First-principles data

| crystal | space group | system | method | result | measured |
|---|---|---|---|---|---|
| Cl₃In₂Mn₂N₃ | #187 | - | PET-OMat-S (machine-learned potential) | average volume per atom 16.8 Å^3/atom | - |
| HfNb₃S₈ | #10 | - | PBE+D3(BJ) | D_calc 5.211 g/cm³; average nearest-neighbor distance ⟨dNN⟩ 2.476 angstrom | - |
| Al₂AsP | #160 | - | revPBE+D3(BJ) | average electron effective mass 0.31 mₑ | - |
| NbO₈W₃ | #21 | - | DFT (PBEsol) | D_calc 9.807 g/cm³; average nearest-neighbor distance ⟨dNN⟩ 1.979 angstrom; length of lattice vector a 5.614 angstrom; b lattice parameter 8.297 angstrom; cell parameter along the c axis 5.615 angstrom; W-site bond length averaged over the 6 nearest neighbours 2.020 angstrom | - |
| MoCl₃ (molybdenum trichloride) | - | freestanding sheet, +2.4% biaxial strain in its plane | HSE06@PBE | theoretical minimum direct band gap 0.639 eV; maximum site-projected spin moment 0.001 Bohr magnetons | - |
| Ti4S2Se3Te3 | P3m1 | on the lattice of Mo4S2Se3Te3 | PBE+D3(BJ) | average nearest-neighbor distance ⟨dNN⟩ 2.534 angstrom; Ti-site bond length averaged over the 6 nearest neighbours 2.584 angstrom | - |
| willemite-II silicon nitride | - | +2% uniaxial strain along [111] | GFN1-xTB (tight binding) | average volume per atom 10.5 Å^3/atom | unstrained Si3N4 (P63/m): volume = 10.40 Å³/atom (295 K, diffraction) |
| Co₂NiRu₃ | #164 | on the lattice of Fe3Co2Ni | optB86b-vdW | DOS near EF (about ±0.2 eV) 1.351 states/eV per atom; spin polarization near the Fermi level -29.50 %; maximum site-projected spin moment 0.998 Bohr magnetons | - |